DFT results

formula & space group & case & theory & remark & result & lab value \\
\hline
monoclinic HfSi$_{3}$O$_{8}$ & C2/m & - & DFT-LDA & - & calculated minimum direct band gap 3.303 eV & - \\
α-AgGaO$_{2}$ & R-3m & - & MN12-SX & - & calculated minimum direct band gap 3.665 eV & AgGaO2 (Pna21): band gap = 2.2 eV (powder) \\
C14H4S12 & P-1 & -1.2% biaxial strain in the (010) plane & HSE06+D3(BJ) & - & calculated minimum direct band gap 1.935 eV & - \\
rhombohedral CaPd$_{4}$O$_{8}$ & R-3m & - & HISS+SOC & doubtful & calculated minimum direct band gap 1.330 eV & - \\
hexagonal Sb$_{2}$O$_{3}$ & P6$_{3}$mc & at 4 GPa & HSE06 hybrid DFT & - & calculated minimum direct band gap 1.552 eV; m$_{h}$* (harmonic average over directions) 0.884 mₑ & Sb2O3 (Pccn) at ambient pressure: band gap = 3.32 eV (powder, UV-Vis diffuse reflectance) \\
monoclinic C$_{10}$H$_{8}$Br$_{2}$Fe & P2$_{1}$ & at 3 GPa & HSE12s & - & calculated minimum direct band gap 5.520 eV & - \\
monoclinic CdZn$_{5}$STe$_{3}$Se$_{2}$ & Pm & on the lattice of MgZn5STe3Se2 & r2SCAN meta-GGA & - & calculated minimum direct band gap 1.256 eV & - \\
α-SnS & Pnma & +1.6% biaxial strain in the (001) plane, other dimensions held & DFT-LDA & - & calculated minimum direct band gap 1.301 eV & unstrained SnS (alpha-SnS, orthorhombic Pnma): smallest direct gap = 1.3 eV (single crystal, 300 K, spectroscopic ellipsometry) \\
Cu2HgSc2S5 & Cm & - & TASK & - & calculated minimum direct band gap 1.508 eV & - \\
monoclinic Ge$_{6}$H$_{18}$F$_{2}$N$_{2}$Pd & C2/m & - & HSE06 hybrid DFT & - & calculated minimum direct band gap 4.068 eV & - \\
CaPbSn2O6 & P4/mmm & - & HSE06 hybrid DFT & - & calculated minimum direct band gap 4.273 eV & - \\
LaFBr2 & P63/mmc & on the lattice of LaFI2 & PBEsol+D3(BJ) & - & calculated minimum direct band gap 3.824 eV & - \\
orthorhombic InAlPAs & Pmm2 & - & GW (G₀W₀@LDA) & - & calculated minimum direct band gap 1.498 eV & - \\
orthorhombic HfZr$_{2}$SiO$_{8}$ & Pmmn & - & AM05 & - & calculated minimum direct band gap 2.550 eV & - \\
SrCaTiO4 & Cmcm & on the lattice of SrCaGeO4 & DD-r²SCANH & - & calculated minimum direct band gap 4.176 eV & - \\
monoclinic IrSnTe & P2$_{1}$/c & - & HSE06 hybrid DFT & - & calculated minimum direct band gap 1.210 eV; median energy of optical transitions 3.489 eV & - \\
monoclinic Ag$_{2}$CdSnSe$_{2}$Te$_{2}$ & C2 & - & r2SCAN meta-GGA & - & calculated minimum direct band gap 0.184 eV & - \\
orthorhombic Zn$_{6}$Hg$_{2}$S$_{6}$TeSe & Imm2 & +1.6% biaxial strain in the (001) plane, other dimensions held & r2SCAN meta-GGA & - & calculated minimum direct band gap 0.972 eV & - \\
cubic Sc$_{2}$Hg$_{3}$Sb$_{4}$ & P-43m & - & DFT (PBEsol) & - & calculated minimum direct band gap 0.564 eV & - \\
orthorhombic In$_{5}$Al$_{2}$P$_{5}$As$_{2}$ & Imm2 & - & HSE06 hybrid DFT & - & calculated minimum direct band gap 1.538 eV & - \\
MgBeSnPbAs4 & C2 & - & GW (G₀W₀@r²SCAN) & doubtful & calculated minimum direct band gap 0.571 eV & - \\
tetragonal Ag$_{2}$BiGaS$_{4}$ & I-42m & - & GW (G₀W₀@r²SCAN) & - & calculated minimum direct band gap 1.792 eV & - \\
tetragonal CsRbCa$_{2}$Sb$_{2}$ & P4mm & on the lattice of CsRbCa2Bi2 & HSE06 hybrid DFT & - & calculated minimum direct band gap 2.091 eV; m$_{h}$* (harmonic average over directions) 2.130 mₑ & - \\
orthorhombic Ag$_{2}$O$_{3}$ & Fdd2 & -2% biaxial strain in the (100) plane & r2SCAN meta-GGA & - & calculated minimum direct band gap 0.887 eV & - \\
tetragonal Ga$_{5}$P$_{2}$AsSb$_{2}$ & I-4m2 & - & HSEsol & - & calculated minimum direct band gap 0.961 eV & - \\
monoclinic C$_{34}$H$_{16}$ & P2$_{1}$/c & -2.25% biaxial strain in the (001) plane, other dimensions held & r²SCAN+D3(BJ) & - & calculated minimum direct band gap 1.546 eV & - \\
triclinic RbSeO$_{4}$ & P-1 & on the lattice of KSeO4 & HSE06 hybrid DFT & - & calculated minimum direct band gap 5.534 eV & - \\
tetragonal SrB$_{2}$S$_{4}$ & I4/m & - & DD-RSH-CAM & - & calculated minimum direct band gap 4.388 eV & - \\
LuBiO4 & I41/amd & - & HSE06 hybrid DFT & doubtful: two programs disagree under PBEsol & calculated minimum direct band gap 2.458 eV & - \\
rhombohedral PbZnTe$_{2}$ & R3m & +1% biaxial strain in the (0001) plane & HSE06+D3 & - & calculated minimum direct band gap 1.192 eV; energy difference ΔE with respect to the unstrained lattice 1.367 meV per atom; average of the two in-plane principal stresses (tension taken as positive) 0.638 GPa & - \\
orthorhombic Bi$_{2}$S$_{3}$ & - & -3% uniaxial strain along [001] & HSE06+D3(BJ) & - & calculated minimum direct band gap 1.936 eV & Bi2S3 (Pnma): smallest direct gap = 1.7 eV (electrodeposited film) \\
tetragonal Sr$_{3}$Al$_{2}$O$_{6}$ & I4/mmm & +2.4% biaxial strain in the (100) plane & LAK & - & calculated minimum direct band gap 2.792 eV & unstrained Sr3Al2O6 (Pa-3): band gap = 6.3 eV \\